With TPSS, we obtain for Ti4Pt3Cu (space group Pmmm) a calculated band gap of 0.0 eV.
Calculations on MoPt2Cu (space group Pmmm) with hybrid DFT (HSE06) yield a calculated band gap of 0.0 eV.
Calculations on RuB2 (space group Pmmn) (+2.25% shear strain between [001] and [100]) with hybrid DFT (HSE06) yield a calculated band gap of 0.0 eV. Experiment gives unstrained RuB2 (orthorhombic layered, puckered boron honeycomb, Pmmn) a band gap of 0 eV (metallic, no gap).
Calculations on NiAs-type CoS (space group P63/mmc) with hybrid DFT (HSE06) yield a calculated band gap of 0.0 eV.
Calculations on HfTiZn2 (space group P4mm) with hybrid DFT (HSE06) yield a calculated band gap of 0.0 eV.
Calculations on cobalt metaphosphate (space group P-31m) (on the lattice of CoAs2O6) with EV93 yield a calculated band gap of 1.1 eV.
Calculations on IrAl7 (space group Pmmm) with HSE12s yield a calculated band gap of 0.0 eV.
With hybrid DFT (HSE06), we obtain for B1 zinc oxide (+1% uniaxial strain along [001]) a calculated band gap of 2.7 eV. In the lab, unstrained ZnO (hexagonal) shows a band gap of 3.3 eV (298 K, direct, approximate).
Calculations on GaAl3As3Sb (space group R3m) with hybrid DFT (HSE06) yield a calculated band gap of 1.3 eV.
Calculations on In2AlP2As (space group Cm) (at 0.5 GPa) with hybrid DFT (HSE06) yield a calculated band gap of 1.7 eV.
With EV93, we obtain for 15R-zinc sulfide a calculated band gap of 2.9 eV. Experimentally, ZnS (zincblende, F-43m) has a band gap of 3.66 eV (300 K).
Calculations on In2AlGaSe6 (space group P1) (at 8 GPa) with r²SCANh yield a calculated band gap of 2.1 eV.
With r²SCAN-L, we obtain for BaMgHg2Al2 (space group P-3m1) a calculated band gap of 0.0 eV.
Calculations on MoGe (space group Cmcm) (on the lattice of MoSi) with revTPSS yield a calculated band gap of 0.0 eV.
Calculations on TaPd (space group P4/nmm) (-1.6% uniaxial strain along [100]) with HISS yield a calculated band gap of 0.0 eV.
Calculations on IrRh3 (space group P4/mmm) with hybrid DFT (HSE06) yield a calculated band gap of 0.0 eV.
Calculations on tin sesquioxide (space group C2/m) with evGW0@r²SCAN yield a calculated band gap of 2.6 eV.
Calculations on HfTeS4 (space group C2/m) with TASK yield a calculated band gap of 1.5 eV.
Calculations on barium titanate (space group R-3) with SCAN+rVV10 yield a calculated band gap of 4.0 eV. When BaTiO3 (P4mm) is measured, the band gap is 3.3 eV (n-type).
Calculations on VRu2Zn (space group P4/mmm) (at 4 GPa) with WC yield a calculated band gap of 0.0 eV.
With GLLB-SC, we obtain for Ti2Ge3C5 (space group P3m1) (on the lattice of Ti2Si3C5) a calculated band gap of 1.6 eV.
With DFT (r2SCAN), we obtain for GaBAs2 (space group R3m) a calculated band gap of 0.6 eV.
With hybrid DFT (HSE06), we obtain for rock-salt BaO (space group Fm-3m) (at 2 GPa) a calculated band gap of 3.3 eV. Experimentally, BaO (cubic, Fm-3m) at ambient pressure has a band gap of 3.8 eV (300 K).
Calculations on InAl3P3As (space group Pm) with GW (G0W0 from HSE06) yield a calculated band gap of 2.4 eV.
Calculations on Sr3CuAg2As3 (space group R32) (-1% biaxial strain in the (10-10) plane) with r²SCAN+rVV10 yield a calculated band gap of 0.0 eV.
Calculations on Ti2CuAl9 (space group P-3m1) with hybrid DFT (HSE06) yield a calculated band gap of 0.0 eV.
Calculations on CaPdZn (space group Imma) with hybrid DFT (HSE06) yield a calculated band gap of 0.0 eV.
Calculations on NbRu2Cu (space group P4/mmm) with HISS yield a calculated band gap of 0.0 eV.
Calculations on potassium hexachloroniobate(V) (space group R-3) (at 8 GPa) with M06-2X yield a calculated band gap of 5.7 eV.
With MVS, we obtain for W2Au3Zn (space group P4/mmm) a calculated band gap of 0.0 eV.
Calculations on CaMn2P2 (space group P-3m1) (-1.5% uniaxial strain along [0001]) with HISS (remark: doubtful) yield a calculated band gap of 0.5 eV.
Calculations on zinc-blende manganese(II) oxide with PBEsol+SOC yield a calculated band gap of 0.0 eV. As measured, MnO (Fm-3m) has a band gap of 3.7 eV.